DFT results

formula  space group  case  experiment  theory  remark  result
Sr3Y2Si3  P4/mbm  -  -  r2SCAN meta-GGA  the magnetic order is undecided  maximum local magnetic moment 0.08 μ_B; μ_0M_s 0.02 T; magnitude of the spin polarisation of the Fermi-level density of states 10 %
La5Cr5O14  C2/c  -  -  r²SCAN+U  -  mean atomic volume 12.2 A^3/atom
Rb3SbTe4  R3c  -  -  G0W0 with spin-orbit coupling  -  calculated band gap Eg 1.78 eV
RbPt2S3  R-3m  -  -  HSEsol  -  E_f -0.85 eV/atom
AlB3C3  Pnma  -  -  diffusion Monte Carlo on cohesion (with LDA's fixed nodes)  -  DMC cohesive energy 6.42 eV/atom
Cu2NbO3  P-1  -  -  r2SCAN meta-GGA  -  density ρ 5.60 g cm⁻³; formation energy with respect to competing phases 42 meV atom⁻¹; N(EF) 0.06 per eV per atom
CrMn4C3  Cmcm  -  -  r2SCAN meta-GGA  -  modulus of elasticity in shear 109 GPa; elastic modulus 268 GPa
ZrNbMoN5  Cmc21  -  -  r2SCAN meta-GGA  -  magnetic moment 0.00 μ_B/atom
Ga2TaTe5  P-1  -  -  r²SCAN+rVV10  -  mean atomic volume 31.6 A^3/atom
CoNi4Cu  Pmmm  (021) face  -  r2SCAN meta-GGA  -  E_vac − EF 4.69 eV
BaLaTaO5  P21/c  -  -  r2SCAN meta-GGA  -  E_f -3.45 eV/atom
B2CO  P-4m2  -  -  r2SCAN meta-GGA  -  bulk modulus B0 302 GPa
RuSe2  Pnnm  non-spin-polarized  RuSe2 (Pa-3): band gap 0.9 eV  r²SCAN+rVV10  -  calculated band gap Eg 0.81 eV
Ti2V3P5  P63/mmc  -  -  r²SCAN+rVV10  -  E_f -1.05 eV/atom
CsBeVS3  Pnma  -  -  r2SCAN meta-GGA  -  mean atomic volume 22.5 A^3/atom
Li3Co5Pt8  P4/mmm  -  -  r2SCAN meta-GGA  -  calculated band gap Eg 0.00 eV
Mn4N3  I4/mmm  -  -  the RPA on formation and cohesion (on r²SCAN's orbitals)  -  cohesive energy in the random-phase approximation 3.83 eV/atom
CrTa17N9  Cm  -  -  r2SCAN meta-GGA  -  magnetic moment 0.00 μ_B/atom
Ni9Ge  P4/mmm  -  -  DFT (PBEsol)  -  calculated band gap Eg 0.00 eV
CoRhBi3  Cmmm  (010) face  -  r²SCAN+rVV10  -  E_surf 0.32 J/m2
Cr2SnBi4  P21/m  -  -  r²SCAN+rVV10  -  density ρ 9.17 g cm⁻³; formation energy with respect to competing phases 70 meV atom⁻¹; cohesive energy (E_coh) 2.95 eV/atom; N(EF) 0.33 per eV per atom
Li7CdMn6S7Br7  P3  -  -  r²SCANh  -  calculated band gap Eg 3.79 eV
La8Ti5Tc3O28  R-3m  -  -  r²SCAN+U  -  mean atomic volume 13.1 A^3/atom
Na3SbTeSe3  R3m  -  -  r²SCAN+rVV10  -  E_f -0.81 eV/atom
YMgPTe  Pnma  (100) surface  -  r²SCAN+rVV10  -  E_surf 0.78 J/m2
FeBi  P6/mmm  -  -  r²SCAN+rVV10  -  maximum local magnetic moment 3.00 μ_B; μ_0M_s 0.00 T; magnitude of the spin polarisation of the Fermi-level density of states 0.00 %; E(lowest non-FM order) − E(FM) -47 meV per magnetic atom
NiCl2  Fd-3m  -  NiCl2 (R-3m): volume 20.31 Å³/atom (diffraction)  r²SCAN+U+rVV10  -  mean atomic volume 19.8 A^3/atom
LaCo2Ir2B4  P-4  (100) face  -  r2SCAN meta-GGA  -  E_surf 1.55 J/m2
Co2Ni4B  P2/c  -  -  r2SCAN meta-GGA  the magnetic order is undecided  magnetic moment 0.72 μ_B/atom
Be6SiP2S  P-4m2  -  -  r²SCAN+rVV10  -  mean atomic volume 13.1 A^3/atom
CuNiHfO4  Pc  -  -  r²SCAN+U  -  calculated band gap Eg 1.00 eV
MgHfFe2Si2H2  P4mm  double counting: fixed, bands: r2scan, kelvin: 600  -  r²SCAN+DMFT at 600 K with a fixed double counting  -  proportion of states on the magnetic ions at the poorer edge of the DMFT band gap, defined as 0 if the gap is absent or set by a broad band 0.00 %